Simulation summary

With WC, we obtain for beta-CuCNS in R3m (under biaxial strain of -1% in the (10-10) plane) an atomic volume of 16.9 Å3/atom. As measured, unstrained CuCNS (Pbca) has a volume of 16.53 Å³/atom (diffraction).